Simulation summary

PET-OMAD-S (machine-learned potential) gives a rhombohedral LuYPCl(11-20) slab (space group R3m) (5.9 Å slab) a surface energy per unit area of 0.96 J/m2.

DFT (LDA) gives ZrTaN2 (space group C2/m) a N(E) within ~0.2 eV of EF of 0.319 states/eV per atom.

DFT-PBE predicts that a neutral zirconium vacancy (V_{Zr}) in tetragonal ordered Zr0.5Ti0.5O2 (space group I-4m2) (30-atom supercell, referenced to the pure elements) has a formation enthalpy of 15.81 eV.

DFT-PBE gives a gallium atom occupying a tin lattice site (Ga_{Sn}) in rhombohedral CdSnPBi (space group R3m) (1 out of 7) a N(E) within ~0.4 eV of EF of 0.155 states/eV per atom.

DFT-PBEsol gives a trigonal AgCu2(10-10) slab (space group P-3m1) (4.7 Å slab) a surface energy per unit area of 1.43 J/m2.

DFT-PBEsol gives a tin atom occupying an aluminum lattice site (Sn_{Al}) in B2 CoAl (1 out of 16) a substitution energy E_sub of 1.82 eV.

In experiments on bulk NiCl2 (R-3m), the band gap is 4.7 eV (single crystal, 100 K, photoconductivity). DFT (LDA) gives a sheet of CdCl2-type NiCl2 (space group R-3m) (3 layers) a calculated bandgap energy of 0.59 eV.

DFT (r2SCAN) gives an isolated sheet of TaS2 (remark: doubtful) a N(E) within ~0.4 eV of EF of 0.604 states/eV per atom.

DFT-PBE predicts that a neutral tellurium vacancy (V_{Te}) in 1T-PtTe2 (calculated in a cell of 27 atoms) has a N(E) within ~0.4 eV of EF of 0.407 states/eV per atom.

DFT-PBE predicts that neutral zirconium on the nickel site (Zr_{Ni}) in cubic Laves phase ZrNi2 (Ni-rich environment, 24 atoms per supercell) has a formation enthalpy of 2.21 eV.

DFT (r2SCAN) predicts that a slab model of the (100) surface of Pd2PtCo3O6 (around 13 Å in thickness, indices relative to the ordered structure's axes, outermost O exchanged for S) has a work function φ of 5.34 eV.

DFT-PBEsol predicts that a germanium atom occupying an aluminum lattice site (Ge_{Al}) (site 3 of 3) in rhombohedral ordered In0.4Al0.6As (space group R3m) (11.1% Ge substitution) has a cell length a of 4.154 angstrom, a unit-cell edge length c of 50.55 angstrom, an average of the 4 shortest interatomic distances from the doping site of 2.544 angstrom and a volumetric strain based on volume per atom of 0.926 %.